Simulation summary

Task: estimate the PBEsol result for wurtzite ZnS (P63mc) (+2% biaxial strain in the (0001) plane).
Answer: unit cell dimension a 3.856 Å, lattice parameter c 6.131 Å, density 4.098 g cm⁻³, ⟨dNN⟩ 2.330 Å, shortest S–neighbor distance in the first coordination shell 2.330 Å and largest S–ligand distance in the first coordination shell 2.345 Å
Measurements on unstrained ZnS (hexagonal, P63mc) find a = 3.82, c = 6.26 Å. Measurements on unstrained ZnS (wurtzite 2H, P63mc) find a density of 4.09 g/cm³ (X-ray density).

Q: What does PBEsol give for Zn2MgSe3 (I-4m2)?
A: The average electron effective mass is 0.12 m0.

Task: estimate the r2SCAN result for B2 RuZr (Pm-3m).
Answer: N(E) within ~0.2 eV of EF 0.258 states/eV per atom, average Fermi velocity 7.450 10⁵ m/s, Drude plasma energy ħω_p averaged over directions 4.758 eV and direction-averaged ρλ 17.56 10⁻¹⁶ Ω m²

Q: What does PET-OMAD-S (machine-learned potential) give for rock-salt NaBr (Fm-3m)?
A: The V/N is 26.1 Å³/atom.
In experiments on NaBr (Fm-3m), the volume is 26.64 Å³/atom (diffraction).

Q: What does LDA give for MgPbSeTe (R3m) (remark: doubtful: the gap is so narrow that the bands may be inverted)?
A: The hole effective mass (harmonic mean over directions) is 0.265 m0.

Task: estimate the PBEsol result for calcite CaCO3 (+1.5% uniaxial strain along [0001]).
Answer: average strain perpendicular to the loading direction -0.398 %

Task: estimate the non-SCC DFTB (tight binding) result for α-quartz SiO2 (P3_121) (at 4 GPa).
Answer: V/N 11.0 Å³/atom
Experiment gives SiO2 (P3221) at ambient pressure a volume of 12.57 Å³/atom (diffraction).

Task: estimate the GFN1-xTB (tight binding) result for α-Ti (remark: without LO-TO splitting).
Answer: highest Γ-point phonon frequency 303 1/cm

Task: estimate the PBE result for zinc-blende CdTe (F-43m) (+2.4% biaxial strain in the (001) plane).
Answer: hole effective mass (harmonic mean over directions) 0.113 m0, strain energy per atom 4.700 meV per atom and average in-plane stress (σxx + σyy)/2 (tensile > 0) 0.850 GPa
Experiment gives unstrained CdTe (F-43m) a hole mass of 0.72 mₑ (of the heavy hole).

Q: What does PBE give for AlB2N3 (I-4m2)?
A: The Debye temperature from elastic constants is 1368 K.

Q: What does PET-OMAD-S (machine-learned potential) give for Ru2CaGe2 (I4/mmm) (remark: without LO-TO splitting)?
A: The highest Γ-point phonon frequency is 283 1/cm.

Task: estimate the r2SCAN result for W2CSi (P-6m2).
Answer: electrical resistivity at 300 K 19.9 micro-ohm cm